Computed values

1. Ba7FeBi2O2 (space group I4/mmm): DFT-r2SCAN volume 35.4 Å³/atom
2. monoclinic CrInTe4 (space group P2/m, monoclinic), uniaxially strained by -3% along [010]: DFT-PBEsol volume 27.0 Å³/atom
3. monoclinic IrPTe (space group P21/c, monoclinic): mBEEF volume 18.6 Å³/atom
4. orthorhombic AsGa (space group Cmcm, orthorhombic): PET-MAD-S 1.6 (machine-learned potential) (remark: doubtful) volume 19.4 Å³/atom; vs experiment: AsGa (F-43m): volume 22.59 Å³/atom (diffraction)
5. Ga2Al2BAs5 (space group R3m), -3.6% uniaxial strain along [0001]: DFT-PBEsol volume 20.6 Å³/atom
6. monoclinic C6H8Br2N2Ni (space group P2/c, monoclinic): r2SCAN+rVV10 volume 11.8 Å³/atom
7. tetragonal Cu5MnP (space group P4/mmm, tetragonal): DFT-PBEsol volume 12.7 Å³/atom
8. SrMg2Ag4 (space group I4/mmm), +2% uniaxial strain along [110]: DFT-PBEsol volume 20.8 Å³/atom
9. monoclinic AgAu3Mg2Sr2Zn2 (space group C2, monoclinic): DFT-r2SCAN volume 22.4 Å³/atom
10. cubic Cl6K2Ta (space group Fm-3m, cubic), under biaxial strain of -1% in the (110) plane: DFT-PBEsol volume 25.4 Å³/atom; vs experiment: unstrained Cl6K2Ta (Fm-3m): volume 27.72 Å³/atom (293 K, diffraction)
11. Li4NCl (space group R-3m), -1.5% biaxial strain in the (10-10) plane: optB88-vdW volume 12.2 Å³/atom
12. orthorhombic AgBr2Cl2K2Li (space group Pmm2, orthorhombic): PET-OMat-S (machine-learned potential) volume 29.3 Å³/atom
13. trigonal BeGeNa2Sb2 (space group P3m1, trigonal): DFT-HSE06 volume 25.8 Å³/atom
14. NbPt3 (space group Pmmn), -0.5% biaxial strain in the (001) plane: DFT-PBEsol volume 15.3 Å³/atom; vs experiment: unstrained NbPt3 (P21/m): volume 15.35 Å³/atom (diffraction)
15. monoclinic BrI6K (space group C2/m, monoclinic): SevenNet-l3i5+D3(BJ) (machine-learned potential) volume 44.4 Å³/atom
16. tetragonal NNbV (space group P4/nmm, tetragonal): DFT-HSE06 volume 11.4 Å³/atom